Cs6InAs3 (cesium indium arsenide) (space group P2_1/m); MACE-MPA-0+D3(BJ) (machine-learned potential); volume 39.1 Å³/atom; vs measured: volume = 39.83 Å³/atom (diffraction)
V2WGe6 (vanadium tungsten germanide) (space group C222); GGA-PBE; volume 15.1 Å³/atom
intermetallic Co3NiCu (space group Imm2); GGA-PBE; volume 11.1 Å³/atom
Ta2O5 (tantalum pentoxide) (space group Cmmm); SevenNet-0 (machine-learned potential); volume 14.1 Å³/atom; vs measured: Ta2O5 (Pmmm): volume = 12.73 Å³/atom (diffraction)
NiPtPdAu (space group Cm); GGA-PBE; volume 15.1 Å³/atom
Ga5AlSb6 (space group C222); MACE-MPA-0+D3(BJ) (machine-learned potential); volume 28.7 Å³/atom
Al2Ga3P5 (aluminum gallium phosphide) (space group I-4m2); GGA-PBE; volume 20.9 Å³/atom
rutile CrO2 (space group P42/mnm); MACE-MPA-0 (machine-learned potential); volume 10.1 Å³/atom; vs measured: volume = 9.50 Å³/atom (diffraction)
Co4HfZrSi4 (cobalt hafnium zirconium silicide) (space group Cmmm); GGA-PBEsol; volume 13.1 Å³/atom
Co (space group Fm-3m); MACE-MPA-0 (machine-learned potential); volume 10.9 Å³/atom; vs measured: volume = 11.13 Å³/atom (diffraction)
MnCoP (manganese cobalt phosphide) (space group Pnma); MACE-MPA-0 (machine-learned potential); volume 11.3 Å³/atom; vs measured: volume = 11.64 Å³/atom (diffraction)
Mo4AlCrN6 (space group R3); GGA-PBEsol; volume 9.3 Å³/atom
Y3As2P (space group Immm); GGA-PBEsol; volume 23.2 Å³/atom
intermetallic NiAg (space group Pm-3m); MACE-MPA-0 (machine-learned potential); volume 14.5 Å³/atom
ScGaAlN3 (scandium gallium aluminum nitride) (space group Imm2); GGA-PBEsol; volume 9.7 Å³/atom
ZrTiSi4 (zirconium titanium silicide) (space group Pm); SevenNet-l3i5 (machine-learned potential); volume 15.5 Å³/atom